DFT results

[PBEsol] PtNiGeSi (Pmn21), (100) surface, 5.2 Å film: mean distance to the nearest neighbour = 2.319 Å, distance between the film's outermost nuclei = 3.559 Å, shortest distance between two atoms = 2.231 Å
[SevenNet-0 (machine-learned potential)] CsHF2 (I4/mcm, tetragonal): energy of formation = -2.27 eV per atom [lab value: formation enthalpy -923.9 kJ/mol (298.15 K, evaluated thermochemical table)]
[r²SCAN] In2Al2S5O (C2), Sn substituting for In, 12.5% Sn (remark: doubtful: the moment doesn't fit the electron count, so bands are partly filled on this k-mesh): net spin moment of the cell = 0.889 μB, largest spin moment on one atom = 0.151 μB
[PBE] TaNbC2 (C2/m), (100) surface, 6.3 Å film: density of states within about 0.2 eV of the Fermi level = 0.420 states/eV per atom
[PBE] LN-type SnZnO3 (11-20) surface, 8.0 Å film: mean distance to the nearest neighbour = 1.994 Å, distance between the film's outermost nuclei = 7.540 Å, shortest distance between two atoms = 1.884 Å
[r²SCAN] w-BN: energy of formation = -1.30 eV per atom [lab value: formation enthalpy -263.2 kJ/mol (powder, 298.15 K, fluorine bomb calorimetry)]
[SevenNet-l3i5+D3(BJ) (machine-learned potential)] LiCuBr2 (P-4m2), sheet, 1 layer: cleavage energy = 0.34 J/m²
[PBEsol] ordered W0.5Mo0.5N (P-3m1, trigonal): lowest optical phonon at the zone centre (negative if imaginary) = 141.5 cm⁻¹
[PBE] AgP2BiS6, Si substituting for P (site 1 of 2) in a sheet, 1 in 6: work function = 6.08 eV
[PBEsol] Ti2NbAl3 (P-3m1): volume = 16.0 Å³ per atom
[HSE06] AlIn3AsSb3 (R3m): calculated band gap = 0.66 eV
[HSE06@PBE] ordered Hg0.5Zn0.5S (11-20) surface (P3m1, trigonal), 5.9 Å film: calculated band gap = 2.80 eV
[r²SCAN] BaBiS2F, sheet: electron affinity = 4.29 eV
[PET-OMAD-S (machine-learned potential)] W2MoReS8, 2D sheet (remark: doubtful: the cell and its end members may not have kept one structure): energy of mixing from MoWS4 and ReWS4 as such sheets = -16.08 meV/atom
[PBEsol] Nb2TaN3 (Amm2, orthorhombic): density of states within about 0.4 eV of the Fermi level = 0.146 states/eV per atom
[PBEsol] ordered AlTe0.5Se0.5, Bi on the Se site in a sheet, 1 in 9: net spin moment of the cell = 1 μB, largest spin moment on one atom = 0.217 μB
[PBEsol] beta1-NiZn (P4/mmm), (110) surface, 7.5 Å film: density of states within about 0.2 eV of the Fermi level = 0.497 states/eV per atom
[revPBE+D3] ordered Cd0.4Hg0.4Zn0.2S (Imm2, orthorhombic): hole mass (harmonic mean over directions) = 0.242 m_e
[HSE06] zinc-blende BP (F-43m), (110) surface, 8.0 Å film: electron affinity = 4.83 eV
[PBE+D3(BJ)] SnPt2Se6 (C2/m), sheet, 1 layer: cleavage energy = 0.51 J/m²
[PBE] Pt2GeSi (Pmn21), (100) surface, 5.5 Å film: density of states within about 0.2 eV of the Fermi level = 0.456 states/eV per atom
[PBEsol] ordered Hf0.5Ti0.5O2 (001) surface (P2_1, monoclinic), 5.1 Å film: ionization potential = 4.71 eV
[HSE06] MoSTe (P-3m1, trigonal), 2D sheet, 1 layer: calculated smallest direct gap = 2.083 eV
[PBE] B32 AlLi (110) surface, 15.7 Å film (remark: doubtful): density of states within about 0.2 eV of the Fermi level = 0.196 states/eV per atom